First-principles data

rVV10 predicts that CV2 (space group P-3m1) (under uniaxial strain of +2.4% in the [11-20] direction) has a volume of 11.0 Å³/atom. Measurements on unstrained CV2 (Pbcn) find a volume of 10.99 Å³/atom (diffraction). DFT (PBEsol) predicts that WTeO6 (space group R-3) (remark: without LO-TO splitting) has a highest zone-center phonon frequency of 944 cm-1. DFT (r2SCAN) predicts that Ta3Si (space group I4/mmm) (in the unit cell of Zr3Si) has a density of states within about 0.2 eV of the Fermi level of 1.168 states/eV per atom, a mean Fermi velocity of 2.568 10⁵ m/s, a Drude plasma energy (mean over directions) of 3.809 eV, a Drude plasma energy (in the basal plane) of 4.082 eV, a Drude plasma energy (along c) of 3.193 eV and a resistivity times mean free path, ρλ (mean over directions) of 10.81 10⁻¹⁶ Ω m². DFT (PBEsol) predicts that rock salt cadmium sulphide (under uniaxial strain of +1.5% in the [001] direction) (remark: without LO-TO splitting) has a highest zone-center phonon frequency of 152 cm-1. In experiments on CdS (F-43m), the highest zone-centre phonon is 246 cm⁻¹ (film, 4.1 nm, 100 K, in situ resonant Raman). DFT (LDA) predicts that CaBi (space group P63/mmc) (+1.6% biaxial strain in the (0001) plane, other dimensions held) has a calculated band gap of 0.00 eV. mBEEF predicts that CsGaCdBr6 (space group P312) (remark: doubtful) has a hole mass (harmonic mean over directions) of 2.920 m_e. PET-MAD-S 1.6 (machine-learned potential) gives CaLuGaSi (space group Amm2) a lowest optical phonon at the zone centre (negative if imaginary) of 93.02 cm⁻¹. DFT (LDA) predicts that CsSrH2F (space group P4/mmm) (at 0.5 gigapascals) has a lowest optical phonon at the zone centre (negative if imaginary) of 20.17 cm⁻¹, a mean electronic relative permittivity of 3.215, a long-wavelength refractive index (mean over directions) of 1.793 and a birefringence (extraordinary less ordinary index) of -0.009. r2SCAN+rVV10 predicts that MoCdInF6 (space group P312) (remark: doubtful: it relaxed to a cell whose proportions differ from the given one's by over 8%) has a volume of 17.4 Å³/atom. DFT (r2SCAN) predicts that Ba3SrSSe3 (space group Pmmm) has a calculated band gap of 2.42 eV. DFT (r2SCAN) gives Ag4Hg2Si2Te5Se3 (space group P1) a hole mass (harmonic mean over directions) of 0.351 m_e, a shear modulus (Hill average) of 10.12 GPa, a Young's modulus (Hill average) of 27.36 GPa, an energy of mixing from Ag2HgSiTe4 and Ag2HgSiSe4 in the Pmn21 structure of 5.760 meV/atom, a Poisson's ratio (Hill average) of 0.352 and a longitudinal speed of sound in a polycrystal of 2.670 km/s. hybrid DFT (HSE06) predicts that Mg3HgTe4 (space group P-43m) has a calculated smallest direct gap of 1.958 eV. SCAN+rVV10 gives Ta3In (space group Pm-3n) a volume of 18.1 Å³/atom. DFT (LDA) predicts that TaRu3 (space group P6_3/mmc) has a density of states within about 0.2 eV of the Fermi level of 1.248 states/eV per atom. PET-OMAD-S (machine-learned potential) gives Ta2Au2In (space group I4/mmm) a lowest optical phonon at the zone centre (negative if imaginary) of 68.13 cm⁻¹. hybrid DFT (HSE06) gives TiWS2Te2 (space group P-6m2) (under uniaxial strain of -2% in the [11-20] direction) a largest spin moment on one atom of 0.094 μB.